HISS predicts that HfZrSe2Te2 in P2/m (uniaxial strain ∥ [100]: -1.5%) has a calculated direct gap Eg,dir of 0.602 eV.
PBEsol predicts that MoHgBa2O6 in Fm-3m has a G_VRH of 33.20 GPa, a Hill Young's modulus EH of 91.62 GPa, an elastic stiffness constant C11 of 177.5 GPa, an elastic stiffness constant C12 of 102.0 GPa and an elastic stiffness constant C44 of 30.47 GPa.
BLYP predicts that La2Te2HF in P-6m2 has an average volume per atom of 25.4 Å³ per atom.
rev-vdW-DF2 gives α-N in Pa-3 (P = 2 GPa) (remark: doubtful: the pseudopotential, basis or grid may have caused an error) a calculated bandgap of 6.63 eV. In the lab, N2 (Pa-3) shows an optical gap of 8.5 eV (film, 6 K, VUV absorption).
r²SCAN+rVV10 gives 4Hb-TaS2 (uniaxial strain ∥ [1-100]: -1.5%) a calculated bandgap of 0.00 eV.
PET-MAD-S 1.6 (machine-learned potential) predicts that WAlInO6 in P-31c has a G_VRH of 84.95 GPa, a Hill Young's modulus EH of 220.4 GPa, an elastic stiffness constant C11 of 355.2 GPa, an elastic stiffness constant C12 of 146.7 GPa, an elastic stiffness constant C13 of 114.5 GPa and an elastic stiffness constant C33 of 223.3 GPa.
BLYP gives Na2SiSe3 in Cmc21 (+1% biaxial strain in the (001) plane) a calculated bandgap of 2.12 eV.
PBE+U gives Ir2Eu6N6O in R-3 a magnetic moment of 2.67 μB per atom.
SevenNet-0 (machine-learned potential) gives Hf5Ta4 in P-3m1 a formation enthalpy of 0.11 eV/atom.
r²SCAN+rVV10 predicts that CoFe2LuC in P4/mmm has a formation enthalpy of 0.02 eV/atom.
PBEsol+DMFT gives Ni5Fe2V in I4/mmm a calculated bandgap of 0.00 eV.
r²SCAN+D3(BJ) predicts that SbSeI in Pnma (biaxial ε∥ = +1.5%, (001) plane) has an average volume per atom of 32.6 Å³ per atom. In the lab, unstrained SbSeI (Pnma) shows a volume of 31.15 Å³/atom (diffraction).
HSE06+D3(BJ) predicts that C5H10N10S2 in P-1 has a compression modulus of 8 GPa.
r²SCAN+D3(BJ) gives C6H7NO3 in P21/m (at 1.5 GPa) (remark: doubtful) a mh* (harmonic average over directions) of 2.237 m₀.
PBEsol predicts that GaMn2Nb in Fm-3m (non-spin-polarized) has a cell length a of 5.897 Å, a theoretical density of 8.828 g/cc and a mean nearest-neighbor separation of 2.553 Å.
rSCAN predicts that Al5CoRu5Ta in I-4m2 has a density of electronic states g(E) within roughly 0.4 eV on either side of the Fermi level of 0.522 states/eV per atom.
HSE06 predicts that AgAuTi in I4mm (remark: without LO-TO splitting) has a maximum zone-center phonon frequency (no LO-TO splitting) of 223 cm^-1.
PBEsol+DMFT predicts that Sn3Au3PdIn2 in P3m1 has a largest persistent d-electron local moment in the paramagnet of 0.010 μ_B, a largest instantaneous d-shell moment m_inst of 0.627 μ_B and a quasiparticle mass renormalization of 1.004.
PET-OMat-S (machine-learned potential) gives Sr2Ru2CP2 in C2/m a G_VRH of 41.36 GPa, a Hill Young's modulus EH of 105.5 GPa, a νH of 0.276, an aggregate compressional wave velocity VP of 4.890 km/s, a transverse elastic wave velocity in the polycrystal of 2.721 km/s and a Debye characteristic temperature from elastic data of 337.1 K.
TM predicts that BiSnAg4 in F-43m has an average volume per atom of 20.4 Å³ per atom.
PBEsol gives Al3PtTi2 in Cmmm a density of electronic states g(E) within roughly 0.2 eV on either side of the Fermi level of 0.690 states/eV per atom.
PBEsol predicts that CaN6 in Fddd (-1.2% biaxial strain in the (100) plane) (remark: doubtful) has a mh* (harmonic average over directions) of 5.040 m₀.
r2SCAN predicts that Zn4SeSTe2 in Ama2 has a formation enthalpy of -0.70 eV/atom.
r²SCAN-L gives Sr4Pd8Bi3Sb in Fmm2 a calculated bandgap of 0.00 eV.
r²SCAN-L predicts that CuNiCl6 in R-3 has a density of electronic states g(E) within roughly 0.2 eV on either side of the Fermi level of 1.025 states/eV per atom.
PBEsol gives SnGe12Si in R3m an average volume per atom of 23.4 Å³ per atom.
SCC-DFTB+LJ (tight binding) predicts that C22H14 in P-1 has a calculated direct gap Eg,dir of 1.366 eV. In experiments on it, the optical gap is 1.78 eV (10 K, reflectance and transmission).
PET-OMat-S (machine-learned potential) predicts that Au5Hf in Cmmm has a formation enthalpy of -0.29 eV/atom.
GAM predicts that KIrO2 in P-3m1 has a formation enthalpy of -0.59 eV/atom.
PBEsol+DMFT predicts that Co3CuAl4 in Pmmm (on the lattice of Rh3CuAl4) has a largest persistent d-electron local moment in the paramagnet of 0.378 μ_B, a largest instantaneous d-shell moment m_inst of 1.394 μ_B and a quasiparticle mass renormalization of 1.679.
PET-OMAD-S (machine-learned potential) gives B2 GaCo in Pm-3m (uniaxial strain ∥ [001]: +1.2%) a total energy per atom referenced to zero strain of 0.295 meV/atom and a σ_uniaxial (tensile > 0) of 0.547 GPa.
rVV10 gives C5H6N2O5 in P-1 (P = 2 GPa) an average volume per atom of 8.3 Å³ per atom. Experiment gives C5H6N2O5 (P-1) at ambient pressure a volume of 9.51 Å³/atom (298 K, diffraction).